| Crystal | Space group | Case | Functional | Result | lab value |
|---|---|---|---|---|---|
| U3Hf5C8 | C2/m | (100) surface | DFT-PBEsol | WF 3.02 eV | - |
| KAu3Te4 | Pm-3n | - | DFT-r2SCAN | B_0 54 GPa | - |
| LiCd2AlTe4 | Pmn2_1 | - | HSE06+D3 | magnetic moment 0.00 μB/atom | - |
| Pd3S | Cmcm | - | r2SCAN-L | magnetic moment 0.00 μB/atom | - |
| TlInS2 | P2_12_12_1 | - | r2SCAN+rVV10 | calculated band-gap energy 1.97 eV | TlInS2 (monoclinic layered, C2/c): band gap = 2.23 eV (300 K, optical measurements) |
| Y11AgNb3ReO28 | P1 | - | DFT-r2SCAN | r2SCAN-calculated ε_inf 4.62 | - |
| beta-Nb2N | P-31m | (10-10) surface | DFT-r2SCAN | surface formation energy 2.85 J/m^2 | - |
| Li2HgAl2S5 | C2 | (001) slab | DFT-r2SCAN | surface formation energy 0.49 J/m^2 | - |
| Tl2RuO6 | P42/mnm | - | DFT-r2SCAN | shear modulus 40 GPa; Young's modulus 110 GPa | - |
| KMo2O5 | C2/m | - | DFT-r2SCAN | magnetic moment 0.00 μB/atom | - |
| YAl12 | P6_3/m | - | DFT-r2SCAN | mass density 3.03 g/cc; decomposition energy ΔE_d (compound minus competing phases) 101 meV/atom; cohesive energy per atom 3.68 eV atom⁻¹; DOS at the Fermi level 0.51 per eV per atom | - |
| Gd2Mn2O7 | Fd-3m | - | DFT-HSE06 | calculated band-gap energy 2.48 eV | - |
| MoSiO5 | P4/n | - | a learned potential, on a structure that the potential relaxed and DFT didn't | volume of the MLFF-optimized structure without DFT optimization 11.85 Å3/atom; MLIP formation energy (MLIP-relaxed structure, no DFT relaxation) -2.412 eV atom⁻¹; ML-potential decomposition energy (negative if stable, structure relaxed by the potential and not by DFT) 70 meV/atom | - |
| CaZrBi2 | P-3m1 | - | r2SCAN+rVV10 | B_0 54 GPa | - |
| Na2MgCl4 | Imma | (110) slab | r2SCAN+rVV10 | surface formation energy 0.27 J/m^2 | - |
| KFe6Co6Ge6 | P-6 | - | DFT-r2SCAN | mass density 6.79 g/cc; cohesive energy per atom 4.26 eV atom⁻¹; DOS at the Fermi level 0.372 per eV per atom | - |